Ta8CoSi3 [Cmme]; r2SCAN; volume per atom 15.9 Å^3/atom
GaTlO₃ [No. 12]; r2SCAN+rVV10; volume per atom 13.1 Å^3/atom
Ti₄La₃O₁₂ [No. 155]; r2SCAN; volume per atom 12.4 Å^3/atom
Ti₃Al₁₃O₂₁ [No. 148]; r2SCAN; volume per atom 8.9 Å^3/atom
gamma′-Co₃Ta; r2SCAN; volume per atom 11.8 Å^3/atom; vs lab value: volume 12.36 Å³/atom (diffraction)
Ti₂Si [No. 180]; r2SCAN; volume per atom 15.5 Å^3/atom
Cu₂Zr₂Lu₂O [No. 139]; r2SCAN; volume per atom 18.6 Å^3/atom
Tl₂Ge₂O₇ [No. 92]; r2SCAN; volume per atom 13.0 Å^3/atom
In₃CdGeN₅ [No. 4]; r2SCAN; volume per atom 14.6 Å^3/atom
Al₃Mo [No. 71]; r2SCAN; volume per atom 15.0 Å^3/atom; vs lab value: Al3Mo (Cm): volume 15.11 Å³/atom (diffraction)
CoMn₂H₆ [No. 225]; r2SCAN; volume per atom 6.8 Å^3/atom
Ti5Re2B6 [Cmmm]; r2SCAN; volume per atom 10.5 Å^3/atom